Simulation summary

## MgCu5S6 (Cm)
PBE results
atomic volume: 18.6 Å3/atom

## Ti3VSi8 (C222), under biaxial strain of +2% in the (001) plane
PBEsol results
density of states N(E) averaged over approximately EF ± 0.4 eV: 0.361 states/eV per atom
E_strain: 13.08 meV per atom
mean biaxial stress (tension positive): 7.465 GPa

## Sc4AlN5 (C2/m)
PBE results
remark: without LO-TO splitting
top zone-centre optical mode: 640 cm^-1

## L10 MnGa (P4/mmm), ferromagnetic (001) sheets with alternating magnetization
PBEsol results
lattice parameter a: 2.730 Å
unit cell dimension c: 3.424 Å
ρ: 8.113 g/cm³
average nearest-neighbor distance: 2.580 Å

## nickeline (NiAs) (P63/mmc), at p = 2.5 GPa
PBEsol results
density of states N(E) averaged over approximately EF ± 0.2 eV: 0.533 states/eV per atom
mean magnitude of the group velocity on the Fermi surface: 5.903 10⁵ m/s
melting point: 1199 K
observed: NiAs (hexagonal, P63/mmc) at ambient pressure: melting point = 967 °C

## K2TaNbO6 (P4mm), uniaxial strain ε = -1.5% along [100]
PET-MAD-S 1.6 (machine-learned potential) results
atomic volume: 12.9 Å3/atom

## CdGeO2Br2 (Pmm2), in the CdGeO2Cl2 lattice
LDA results
calculated minimum direct band gap: 0.410 eV

## Sc2ZnO4 (R3m)
SevenNet-l3i5 (machine-learned potential) results
lowest zone-center optical phonon frequency (negative if imaginary): 91.08 cm^-1

## CuSn2 (Cmmm)
PW91 results
density of states N(E) averaged over approximately EF ± 0.2 eV: 0.441 states/eV per atom

## Hf2ZrSnO8 (Pmm2)
PBEsol results
ΔEf: -3.11 eV/atom

## α-Sn (Fd-3m), -0.5% biaxial strain in the (001) plane
PBE+D3(BJ) results
atomic volume: 35.7 Å3/atom
observed: unstrained Sn (Fd-3m): volume = 34.19 Å³/atom (diffraction)

## MnGeO3 (R3c), at 2.5 GPa
r2SCAN results
remark: not the ground state
atomic volume: 9.8 Å3/atom
observed: MnGeO3 (Pbca) at ambient pressure: volume = 12.07 Å³/atom (diffraction)

## HgNO3 (R3m)
r2SCAN results
density of states N(E) averaged over approximately EF ± 0.2 eV: 0.246 states/eV per atom

## Ca2CoAg (P4/mmm)
MACE-MPA-0 (machine-learned potential) results
elastic constant C44: 24.61 GPa
VRH Poisson's ratio: 0.279
aggregate compressional wave velocity VP: 3.818 km/s
transverse sound velocity vt of the polycrystalline aggregate: 2.114 km/s
Debye temperature (elastic): 246.8 K

## Pb2HfTiO6 (Pmm2), biaxially strained by +1% in the (100) plane, cell otherwise fixed
SevenNet-0+D3(BJ) (machine-learned potential) results
E_strain: 2.250 meV per atom
mean biaxial stress (tension positive): 2.546 GPa

## ordered CdTe0.5Se0.5 (P-4m2), under biaxial strain of -1.5% in the (001) plane
HSE06 results
calculated electronic band gap: 1.24 eV

## Cr2Se3O9 (P63/m)
PBE+U results
highest spin magnetic moment among all atomic sites: 2.920 μB

## ordered Ge0.75Si0.25 (C2/m)
PBEsol results
atomic volume: 22.2 Å3/atom

## CoCuSn2 (P-6m2), uniaxial strain ε = -2% along [11-20]
PBE results
calculated electronic band gap: 0.00 eV

## Pb3ZnS2Se2 (P3m1)
RPBE results
remark: doubtful: it includes the strain energy of another functional's geometry
ΔEf: -0.42 eV/atom

## Ti4BNS2 (P-3m1)
PBE results
remark: doubtful
density of states N(E) averaged over approximately EF ± 0.2 eV: 0.198 states/eV per atom

## Hf2N (P42/mnm), under biaxial strain of +3.6% in the (001) plane
SevenNet-l3i5 (machine-learned potential) results
E_strain: 32.94 meV per atom
mean biaxial stress (tension positive): 9.014 GPa

## InGa2N3 (P3m1), under biaxial strain of +2% in the (0001) plane
PBEsol results
lattice parameter a: 3.357 Å
unit cell dimension c: 16.03 Å
ρ: 6.288 g/cm³
average nearest-neighbor distance: 1.981 Å
shortest bond length from Ga to its first coordination sphere: 1.931 Å
distance from Ga to its farthest first-shell neighbor: 2.023 Å

## Be3HgO4 (I-42m)
r2SCAN results
remark: doubtful
hole eff. mass (directional harmonic avg.): 1.971 mₑ

## Cs2NaCoF6 (Fm-3m), uniaxial strain ε = -1% along [111]
PBE results
remark: doubtful: the average over energy may be far from the value at the Fermi level itself, and can even change the other way
density of states N(E) averaged over approximately EF ± 0.2 eV: 0.757 states/eV per atom

## SiO2 (I41/amd)
r2SCAN+D3(BJ) results
remark: doubtful: it includes the strain energy of another functional's geometry
ΔEf: -2.78 eV/atom
observed: SiO2 (low quartz (α-quartz), P3121): formation enthalpy = -910.9 kJ/mol (298 K)

## GaZnInO4 (R3m)
GW (G₀W₀@PBE) results
calculated minimum direct band gap: 2.874 eV
observed: GaZnInO4 (R-3m): band gap = 3.5 eV (single crystal)

## InGaSSe (P-3m1), under biaxial strain of +3.6% in the (0001) plane
r2SCAN results
calculated minimum direct band gap: 0.414 eV

## NbWS4 (P-6m2)
PBE+D3(BJ) results
lattice parameter a: 3.224 Å
unit cell dimension c: 11.99 Å
ρ: 6.233 g/cm³
average nearest-neighbor distance: 2.434 Å
shortest bond length from Nb to its first coordination sphere: 2.448 Å
distance from Nb to its farthest first-shell neighbor: 2.448 Å

## L12 TaCo3 (Pm-3m), at 1.5 GPa
PBE results
atomic volume: 12.0 Å3/atom
observed: TaCo3 (Pm-3m) at ambient pressure: volume = 12.36 Å³/atom (diffraction)

## Zn3HgSTe3 (Pmm2)
LDA results
atomic volume: 26.5 Å3/atom

## In3Al2Sb5 (Imm2)
MACE-MPA-0 (machine-learned potential) results
atomic volume: 33.4 Å3/atom